DFT (r2SCAN) predicts that BaSrZr2O6 (R3m) has a mean atomic volume of 15 A^3/atom.
hybrid DFT (HSE06) gives HfPd (P4/nmm) (biaxial ε_∥ = +3%, (110) plane) a mean atomic volume of 19 A^3/atom.
WC predicts that Mg5ZnS4Te2 (P3m1) has a mean atomic volume of 25 A^3/atom.
In the lab, unstrained ZnCN2 (I-42d) shows a volume of 13.16 Å³/atom (293 K, diffraction). r2SCAN+rVV10 gives ZnCN2 (R-3m) (+2% strain applied along the [1-100] axis) a mean atomic volume of 11 A^3/atom.
AM05 predicts that Cd2SnS3 (Immm) has a mean atomic volume of 21 A^3/atom.
vdW-DF3-opt2 gives Li5PSe (P4/mmm) a mean atomic volume of 15 A^3/atom.
When unstrained Cr2N (P-31m) is measured, the volume is 9.97 Å³/atom (diffraction). DFT (r2SCAN) predicts that β-Cr2N (P-31m) (+1% strain applied along the [1-100] axis) has a mean atomic volume of 10 A^3/atom.
DFT (r2SCAN) gives Mg2Mo4NiRh5 (I4/mmm) a mean atomic volume of 14 A^3/atom.
DFT-PBEsol gives Ag2CoSnS4 (I-4) a mean atomic volume of 21 A^3/atom.
hybrid DFT (HSE06) predicts that TiNiCu2 (P2_1/m) (biaxial ε_∥ = +1%, (001) plane) has a mean atomic volume of 13 A^3/atom.
Experimentally, C4N5S3 (P-1) has a volume of 14.26 Å³/atom (293 K, diffraction). r2SCAN+D3(BJ) gives C4N5S3 (P-1) a mean atomic volume of 14 A^3/atom.
In experiments on unstrained SrCuSF (P4/nmm), the volume is 16.94 Å³/atom (diffraction). DFT (r2SCAN) predicts that SrCuSF (P4/nmm) (-2.4% strain applied along the [001] axis) has a mean atomic volume of 17 A^3/atom.
DFT (r2SCAN) predicts that Ba2SrCaSe3S (C2/m) (C2/m-type order, 50% pairs of dissimilar atoms) has a mean atomic volume of 32 A^3/atom.
DFT-PBEsol gives CoCrF6 (R-3) a mean atomic volume of 12 A^3/atom.
Experimentally, unstrained GaTe (C2/m) has a volume of 29.94 Å³/atom (diffraction). MACE-MPA-0 (machine-learned potential) predicts that rocksalt GaTe (Fm-3m) (-0.75% strain applied along the [001] axis) has a mean atomic volume of 26 A^3/atom.
rVV10 predicts that GeCl2F3I (Cmce) has a mean atomic volume of 23 A^3/atom.
DFT-PBEsol gives Nb3Co4Ge4 (Immm) a mean atomic volume of 14 A^3/atom.
DFT (r2SCAN) gives Ti2Ni2In (P4/mbm) a mean atomic volume of 15 A^3/atom.
Measurements on Si (Fd-3m) find a volume of 20.02 Å³/atom (diffraction). GFN1-xTB (tight binding) gives Si (C2/m) a mean atomic volume of 23 A^3/atom.
HSE06+D3 gives C8H12S4 (P-1) (at 1.5 GPa) a mean atomic volume of 10 A^3/atom.
DFT (r2SCAN) gives YPd4Cu2Ga (R-3m) a mean atomic volume of 15 A^3/atom.
When C18H24N2O4 (P-1) at ambient pressure is measured, the volume is 9.02 Å³/atom (93 K, diffraction). HSE06+D3 gives C18H24N2O4 (P-1) (at 2 GPa) a mean atomic volume of 8 A^3/atom.
SevenNet-l3i5+D3(BJ) (machine-learned potential) gives Cs2ZrI3Cl3 (Fmm2) a mean atomic volume of 38 A^3/atom.
MACE-MPA-0 (machine-learned potential) gives FeGa4Al (I4/mcm) (+1% uniaxial strain along [110]) a mean atomic volume of 15 A^3/atom.
rev-vdW-DF2 gives Sn2GeTe6 (R-3) a mean atomic volume of 30 A^3/atom.
PET-MAD-S 1.6+D3(BJ) (machine-learned potential) predicts that SnGeSi4N8 (Pm) (+1% strain applied along the [100] axis) has a mean atomic volume of 12 A^3/atom.
DFT-PBEsol predicts that GaBAs2 (Pmc2_1) has a mean atomic volume of 18 A^3/atom.
SCAN+rVV10 predicts that ZrS2 (R-3m) has a mean atomic volume of 23 A^3/atom.
DFT (r2SCAN) predicts that Co2Ru2GeSi (P4mm) (remark: doubtful) has a mean atomic volume of 14 A^3/atom.
PET-OMAD-S (machine-learned potential) gives InGaSbAs (Pmm2) a mean atomic volume of 28 A^3/atom.
DFT-PBEsol predicts that Ga4SnSb2Te (Fmm2) has a mean atomic volume of 29 A^3/atom.
DFT-PBEsol predicts that Fe2Si (P-62m) (at 1.5 GPa) has a mean atomic volume of 11 A^3/atom.